First-principles data

Task: estimate the PET-MAD-S 1.6 (machine-learned potential) result for SnGe5Si2 (No. 156) (P3m1 order with 40% unlike pairs).
Answer: V/N 23.5 Å3/atom

Q: What does MACE-MPA-0 (machine-learned potential) give for Ge3C (No. 156)?
A: The V/N is 17.2 Å3/atom.

Task: estimate the GFN1-xTB (tight binding) result for GeSi5N8 (No. 6) (-3% biaxial strain in the (010) plane).
Answer: V/N 11.1 Å3/atom

Task: estimate the PBEsol result for Ni2LuLaO6 (No. 44) (spins ferromagnetic).
Answer: V/N 10.6 Å3/atom

Q: What does r²SCAN+D3(BJ) give for Re4Se5S3 (No. 8)?
A: The V/N is 19.7 Å3/atom.

Task: estimate the rSCAN result for NbScBa2O6 (No. 123).
Answer: V/N 14.2 Å3/atom

Task: estimate the SevenNet-0 (machine-learned potential) result for Co4HfSc (No. 216).
Answer: V/N 13.4 Å3/atom

Task: estimate the LDA+U result for MoReO6 (No. 38).
Answer: V/N 11.8 Å3/atom

Q: What does PBE give for ZrHfN2 (No. 187)?
A: The V/N is 11.9 Å3/atom.

Task: estimate the vdW-DF-C09 result for W2S3Se (No. 156).
Answer: V/N 18.1 Å3/atom

Q: What does r2SCAN give for PtIrGe2 (No. 31) (at 12 GPa)?
A: The V/N is 15.0 Å3/atom.

Task: estimate the SevenNet-l3i5 (machine-learned potential) result for TaLaBa2O6 (No. 148).
Answer: V/N 16.6 Å3/atom

Q: What does PBE give for In4NP2As (No. 160)?
A: The V/N is 25.0 Å3/atom.

Task: estimate the PET-OMat-S (machine-learned potential) result for Ti4CN3 (No. 12) (+2.4% biaxial strain in the (001) plane).
Answer: V/N 10.1 Å3/atom

Task: estimate the PBE result for MgCd2O3 (Imm2).
Answer: V/N 15.3 Å3/atom

Task: estimate the PBEsol result for MoHfCN (No. 160).
Answer: V/N 10.9 Å3/atom

Q: What does PET-MAD-S 1.6 (machine-learned potential) give for PdCaBr6 (No. 148)?
A: The V/N is 28.8 Å3/atom.

Experiment gives unstrained GaN (P63mc) a volume of 11.52 Å³/atom (diffraction).
Q: What does PET-OMAD-S (machine-learned potential) give for wurtzite GaN (+2% biaxial strain in the (0001) plane)?
A: The V/N is 11.7 Å3/atom.

When HfCl4 (P2/c) is measured, the volume is 27.35 Å³/atom (diffraction).
Q: What does r²SCAN+D3(BJ) give for HfCl4 (P2/c) (remark: doubtful)?
A: The V/N is 26.8 Å3/atom.

Task: estimate the MACE-MPA-0 (machine-learned potential) result for Sr2TiRuO6 (P4/mmm).
Answer: V/N 12.4 Å3/atom

Q: What does r2SCAN give for alpha-SnCsBr3 (-1% biaxial strain in the (110) plane)?
A: The V/N is 39.4 Å3/atom.

Task: estimate the PBE result for MnLi2Cl4 (No. 69) (+3% biaxial strain in the (001) plane).
Answer: V/N 20.4 Å3/atom

Task: estimate the PET-MAD-S 1.6 (machine-learned potential) result for MgGa2SiO6 (P-6m2) (at 1.5 GPa).
Answer: V/N 10.0 Å3/atom

Q: What does PET-OMat-S (machine-learned potential) give for In4Te2SeS (No. 42) (-1% biaxial strain in the (010) plane)?
A: The V/N is 30.7 Å3/atom.

Task: estimate the PBEsol result for NbRuCo (Imma) (+1% biaxial strain in the (100) plane).
Answer: V/N 13.9 Å3/atom

In the lab, NaNiO2 (C2/m) shows a volume of 9.98 Å³/atom (diffraction).
Q: What does r2SCAN give for O'3-NaNiO2 (C2/m)?
A: The V/N is 9.7 Å3/atom.

Q: What does PBE give for TiZr3O6Te2 (No. 6)?
A: The V/N is 17.3 Å3/atom.

Task: estimate the PET-OMat-S (machine-learned potential) result for BiSnCo2 (No. 4) (at 4 GPa).
Answer: V/N 17.0 Å3/atom

Task: estimate the PET-OMat-S+D3(BJ) (machine-learned potential) result for HgCd3Te4 (No. 215) (+1% biaxial strain in the (001) plane).
Answer: V/N 35.0 Å3/atom

In the lab, TiO2 (P42/mnm) shows a volume of 10.39 Å³/atom (diffraction).
Q: What does rigid-ion Morse (force field) give for TiO2-II (No. 60)?
A: The V/N is 10.4 Å3/atom.

Q: What does PBEsol give for SrSbNO2 (No. 140)?
A: The V/N is 13.0 Å3/atom.

Task: estimate the PBE result for CrHf5Sb9 (No. 85).
Answer: V/N 23.5 Å3/atom